Computed values

monoclinic C6H18N2O10Te2V2 (P2_1/c) by r2SCAN+U+rVV10 => elastic shear modulus 14.6 GPa, modulus of elasticity in tension 37.0 GPa, negative ratio of transverse to axial strain 0.27, calculated density 2.85 g/cm³, bulk modulus 25.0 GPa, universal elastic anisotropy index 1.2
orthorhombic Ti6IrZn5 (Cmmm) by DFT (r2SCAN) => elastic shear modulus 50.4 GPa, modulus of elasticity in tension 135 GPa, negative ratio of transverse to axial strain 0.34, calculated density 7.38 g/cm³, bulk modulus 141 GPa, universal elastic anisotropy index 5.2
LaPt2GaSi (P4/nmm) by DFT (r2SCAN) => elastic shear modulus 40.7 GPa, modulus of elasticity in tension 111 GPa, negative ratio of transverse to axial strain 0.37, calculated density 11 g/cm³, bulk modulus 142 GPa, universal elastic anisotropy index 1.8
cubic Pt6ZnSb (Fm-3m) by DFT (r2SCAN) => elastic shear modulus 60.0 GPa, modulus of elasticity in tension 165 GPa, negative ratio of transverse to axial strain 0.38, calculated density 18 g/cm³, bulk modulus 224 GPa, universal elastic anisotropy index 0.26
rhombohedral Mn3Zr3S8 (R-3m) by DFT (r2SCAN) => elastic shear modulus 26.2 GPa, modulus of elasticity in tension 70.7 GPa, negative ratio of transverse to axial strain 0.35, calculated density 3.92 g/cm³, bulk modulus 77.8 GPa, universal elastic anisotropy index 0.39
tetragonal PdPtZn2 (P4/mmm) by DFT (r2SCAN) => elastic shear modulus 68.2 GPa, modulus of elasticity in tension 181 GPa, negative ratio of transverse to axial strain 0.33, calculated density 12.8 g/cm³, bulk modulus 179 GPa, universal elastic anisotropy index 0.76
tetragonal RbCu4S3 (P4/mmm) by DFT (r2SCAN) => elastic shear modulus 22.7 GPa, modulus of elasticity in tension 59.5 GPa, negative ratio of transverse to axial strain 0.31, calculated density 5.04 g/cm³, bulk modulus 51.3 GPa, universal elastic anisotropy index 0.60 [experimental value: density = 4.975 g/cm³ (tetragonal, X-ray density)]
rhombohedral Li6TeO6 (R-3) by DFT (r2SCAN) => elastic shear modulus 44.7 GPa, modulus of elasticity in tension 105 GPa, negative ratio of transverse to axial strain 0.17, calculated density 3.52 g/cm³, bulk modulus 52.0 GPa, universal elastic anisotropy index 2.5
monoclinic V5Mo2 (C2/m) by DFT (r2SCAN) => elastic shear modulus 50.8 GPa, modulus of elasticity in tension 141 GPa, negative ratio of transverse to axial strain 0.39, calculated density 7.63 g/cm³, bulk modulus 214 GPa, universal elastic anisotropy index 1.3
tetragonal MnNi12Sn3 (P4/mmm) by DFT (r2SCAN) => elastic shear modulus 85.7 GPa, modulus of elasticity in tension 222 GPa, negative ratio of transverse to axial strain 0.30, calculated density 9.46 g/cm³, bulk modulus 184 GPa, universal elastic anisotropy index 0.58
ScZrCu2Sn2 (P3m1) by DFT (r2SCAN) => elastic shear modulus 64.3 GPa, modulus of elasticity in tension 159 GPa, negative ratio of transverse to axial strain 0.24, calculated density 7.33 g/cm³, bulk modulus 99.0 GPa, universal elastic anisotropy index 0.16
Mo2IrPt (Pmm2) by DFT (r2SCAN) => elastic shear modulus 180 GPa, modulus of elasticity in tension 454 GPa, negative ratio of transverse to axial strain 0.26, calculated density 16.1 g/cm³, bulk modulus 316 GPa, universal elastic anisotropy index 0.09
monoclinic Ca2NiIrO6 (P2_1/c) by r2SCAN+U => elastic shear modulus 70.5 GPa, modulus of elasticity in tension 184 GPa, negative ratio of transverse to axial strain 0.30, calculated density 6.25 g/cm³, bulk modulus 156 GPa, universal elastic anisotropy index 0.11
hexagonal Ti5CSb3 (P6_3/mcm) by DFT (r2SCAN) => elastic shear modulus 63.8 GPa, modulus of elasticity in tension 162 GPa, negative ratio of transverse to axial strain 0.27, calculated density 6.76 g/cm³, bulk modulus 116 GPa, universal elastic anisotropy index 0.04
Nb3Mo4 (R-3) by DFT (r2SCAN) => elastic shear modulus 88.6 GPa, modulus of elasticity in tension 236 GPa, negative ratio of transverse to axial strain 0.33, calculated density 9.51 g/cm³, bulk modulus 231 GPa, universal elastic anisotropy index 0.61
K2ZnSiO4 (Pca21) by DFT (r2SCAN) => elastic shear modulus 31.7 GPa, modulus of elasticity in tension 82.5 GPa, negative ratio of transverse to axial strain 0.30, calculated density 3.41 g/cm³, bulk modulus 68.9 GPa, universal elastic anisotropy index 1.1
HfVGe (P4/nmm) by DFT (r2SCAN) => elastic shear modulus 84.8 GPa, modulus of elasticity in tension 213 GPa, negative ratio of transverse to axial strain 0.26, calculated density 10.1 g/cm³, bulk modulus 147 GPa, universal elastic anisotropy index 2.4
CaPt4Ge12 (Im-3) by DFT (r2SCAN) => elastic shear modulus 13.4 GPa, modulus of elasticity in tension 38.5 GPa, negative ratio of transverse to axial strain 0.44, calculated density 8.66 g/cm³, bulk modulus 113 GPa, universal elastic anisotropy index 3.8
tetragonal Ca2NbPt3Ge4 (P-4m2) by DFT (r2SCAN) => elastic shear modulus 33.2 GPa, modulus of elasticity in tension 91.1 GPa, negative ratio of transverse to axial strain 0.37, calculated density 9.10 g/cm³, bulk modulus 118 GPa, universal elastic anisotropy index 0.18
cubic YPd4Sn12 (Im-3) by DFT (r2SCAN) => elastic shear modulus 13.5 GPa, modulus of elasticity in tension 38.3 GPa, negative ratio of transverse to axial strain 0.42, calculated density 7.69 g/cm³, bulk modulus 79.6 GPa, universal elastic anisotropy index 1.3
InOBr (Pmmn) by r2SCAN+rVV10 => elastic shear modulus 22.5 GPa, modulus of elasticity in tension 56.2 GPa, negative ratio of transverse to axial strain 0.25, calculated density 5.49 g/cm³, bulk modulus 27.7 GPa, universal elastic anisotropy index 3.3
orthorhombic Mg6IrCu5 (Cmmm) by DFT (r2SCAN) => elastic shear modulus 34.6 GPa, modulus of elasticity in tension 91.6 GPa, negative ratio of transverse to axial strain 0.32, calculated density 6.01 g/cm³, bulk modulus 86.7 GPa, universal elastic anisotropy index 5.7
monoclinic K2Co(SeO3)2 (C2/m) by r2SCAN+U => elastic shear modulus 29.1 GPa, modulus of elasticity in tension 75.3 GPa, negative ratio of transverse to axial strain 0.29, calculated density 3.98 g/cm³, bulk modulus 58.0 GPa, universal elastic anisotropy index 1.6
L21 Ru2CrSi by DFT (r2SCAN) => elastic shear modulus 166 GPa, modulus of elasticity in tension 414 GPa, negative ratio of transverse to axial strain 0.25, calculated density 9.23 g/cm³, bulk modulus 273 GPa, universal elastic anisotropy index 0.01
cubic Sr3Ir4Ga4 (I-43m) by DFT (r2SCAN) => elastic shear modulus 45.5 GPa, modulus of elasticity in tension 120 GPa, negative ratio of transverse to axial strain 0.32, calculated density 9.35 g/cm³, bulk modulus 109 GPa, universal elastic anisotropy index 0.01
ThRu2Si2 (I4/mmm) by DFT (r2SCAN) => elastic shear modulus 96.8 GPa, modulus of elasticity in tension 245 GPa, negative ratio of transverse to axial strain 0.27, calculated density 9.44 g/cm³, bulk modulus 173 GPa, universal elastic anisotropy index 0.25
orthorhombic Ti5TaAl2 (Pbam) by DFT (r2SCAN) => elastic shear modulus 66.1 GPa, modulus of elasticity in tension 168 GPa, negative ratio of transverse to axial strain 0.27, calculated density 5.91 g/cm³, bulk modulus 121 GPa, universal elastic anisotropy index 2.3
CoC4O4·4H2O (C2/c) by r2SCAN+U+rVV10 => elastic shear modulus 10.8 GPa, modulus of elasticity in tension 29.1 GPa, negative ratio of transverse to axial strain 0.35, calculated density 2.12 g/cm³, bulk modulus 23.7 GPa, universal elastic anisotropy index 13
hexagonal MnGe (P6/mmm) by DFT (r2SCAN) => elastic shear modulus 84.4 GPa, modulus of elasticity in tension 207 GPa, negative ratio of transverse to axial strain 0.23, calculated density 6.96 g/cm³, bulk modulus 127 GPa, universal elastic anisotropy index 0.22 [experimental value: MnGe (cubic B20, P213): bulk modulus = 106 GPa (powder, neutron diffraction under pressure)]
Ba5Nb4O15 (P-3m1) by DFT (r2SCAN) => elastic shear modulus 63.1 GPa, modulus of elasticity in tension 161 GPa, negative ratio of transverse to axial strain 0.28, calculated density 6.24 g/cm³, bulk modulus 121 GPa, universal elastic anisotropy index 0.54
CaMgSb2 (Pnma) by r2SCAN+rVV10 => elastic shear modulus 29.0 GPa, modulus of elasticity in tension 69.9 GPa, negative ratio of transverse to axial strain 0.20, calculated density 4.64 g/cm³, bulk modulus 38.7 GPa, universal elastic anisotropy index 0.22
tetragonal CaPd5Si (P4/mmm) by DFT (r2SCAN) => elastic shear modulus 47.6 GPa, modulus of elasticity in tension 127 GPa, negative ratio of transverse to axial strain 0.34, calculated density 8.74 g/cm³, bulk modulus 132 GPa, universal elastic anisotropy index 0.63